{"compound": "Ba2Mg2As2O", "space_group": "I4/mmm", "method": "HSE", "theoretical band gap [eV]": 0.92}
{"compound": "GdVO4", "space_group": "P4/nbm", "method": "HISS", "theoretical band gap [eV]": 4.61}
{"compound": "2H-SiC", "space_group": "P63mc", "system": "+2.4% uniaxial strain along [1-100]", "method": "GW (G0W0 from HSE06)", "theoretical band gap [eV]": 3.50, "measured": "unstrained SiC (2H, P63mc): band gap 3.3 eV (indirect)"}
{"compound": "Zr2InC MAX phase", "method": "r²SCAN", "theoretical band gap [eV]": 0.00}
{"compound": "half-Heusler TiPdGe", "method": "GW (G0W0 from PBE)", "theoretical band gap [eV]": 0.82}
{"compound": "Y3Si2N3O4", "space_group": "I-4m2", "method": "r2SCAN+D3(BJ)-ATM", "theoretical band gap [eV]": 1.88}
{"compound": "ordered Hg0.75Zn0.25Te", "space_group": "Pm", "system": "-1.2% [100] uniaxial strain", "method": "DFT-LDA", "theoretical band gap [eV]": 0.00}
{"compound": "ordered GaP0.4As0.4Sb0.2", "space_group": "R3m", "system": "at 3 GPa", "method": "HSE", "theoretical band gap [eV]": 0.67}
{"compound": "ordered Na0.5Li0.5InSe2", "space_group": "I-4", "method": "DD-r2SCANH", "theoretical band gap [eV]": 3.12}
{"compound": "PdAg2F6", "space_group": "P-31m", "method": "GGA-PBEsol", "theoretical band gap [eV]": 0.94}
{"compound": "Hf5Cu", "space_group": "P4/mmm", "method": "HSE", "theoretical band gap [eV]": 0.00}
{"compound": "W4S5Se3", "space_group": "P3m1", "method": "HSE06+D3(BJ)", "theoretical band gap [eV]": 1.09}
{"compound": "KTlInTaSe4", "space_group": "I222", "method": "N12", "theoretical band gap [eV]": 1.85}
{"compound": "Na2TlInF6", "space_group": "R3", "system": "+3% [0001]/[11-20] shear strain", "method": "GGA-PBEsol", "theoretical band gap [eV]": 3.85}
{"compound": "Sr2CAs2ClBr", "space_group": "Cm", "system": "under uniaxial strain of -1.5% in the [010] direction, other dimensions fixed", "method": "DFT-LDA", "theoretical band gap [eV]": 1.25}
{"compound": "Pb3SSe2", "space_group": "C2/m", "method": "GGA-PBEsol", "theoretical band gap [eV]": 0.18}
{"compound": "SrCu3Zn2", "space_group": "P6/mmm", "method": "rMS-RPBEl", "theoretical band gap [eV]": 0.00}
{"compound": "GaAl2N3", "space_group": "Imm2", "system": "biaxial ε∥ = -1%, (001) plane", "method": "TASK", "theoretical band gap [eV]": 4.51, "measured": "GaAl2N3 (alloy, P63mc): band gap 4.87 eV (film, optical transmittance and reflectance)"}
{"compound": "Ca2Os2Ge2C", "space_group": "C2/m", "method": "HSE", "theoretical band gap [eV]": 0.00}
{"compound": "MgTaI4", "space_group": "R-3m", "method": "r2SCAN+rVV10", "remark": "doubtful: a missing or small moment may come from starting with too little spin, or none", "theoretical band gap [eV]": 0.00}
{"compound": "RbLi2SbBr6", "space_group": "R-3", "system": "-0.8% biaxial strain in the (0001) plane", "method": "GGA-PBEsol", "theoretical band gap [eV]": 2.90}
{"compound": "Ba3CaSe4", "space_group": "Cmmm", "method": "SCAN", "theoretical band gap [eV]": 2.25}
{"compound": "zinc-blende beryllium selenide", "system": "+1.12% [001]/[110] shear strain", "method": "WC", "theoretical band gap [eV]": 2.43, "measured": "unstrained BeSe (F-43m): band gap 4.0 eV"}
{"compound": "LaCoPoO6", "space_group": "P312", "system": "biaxial ε∥ = +4.5%, (0001) plane", "method": "GGA-PBEsol", "theoretical band gap [eV]": 0.36}
{"compound": "Li2TlAsI6", "space_group": "R-3", "method": "r²SCAN", "theoretical band gap [eV]": 2.15}
{"compound": "KInF2Cl2", "space_group": "P4/mmm", "method": "HSE", "theoretical band gap [eV]": 4.77}
{"compound": "CsBaCl3", "space_group": "P4/mbm", "method": "HSE", "theoretical band gap [eV]": 6.32}
{"compound": "RbKZnSn", "space_group": "P21/m", "method": "r2SCAN+D3(BJ)-ATM", "theoretical band gap [eV]": 0.49}
{"compound": "K2HfCl2I4", "space_group": "C2/m", "method": "RS-DDH", "theoretical band gap [eV]": 4.04}
{"compound": "MgPbBeSnTe4", "space_group": "P2/m", "method": "revTPSS", "theoretical band gap [eV]": 0.00}
{"compound": "B4Al3Sb4As3", "space_group": "R3m", "method": "HSE", "theoretical band gap [eV]": 0.00}
{"compound": "ordered Ga0.75Al0.25P", "space_group": "P-4m2", "system": "biaxial ε∥ = +1.5%, (001) plane", "method": "DD-r2SCANH", "theoretical band gap [eV]": 2.09}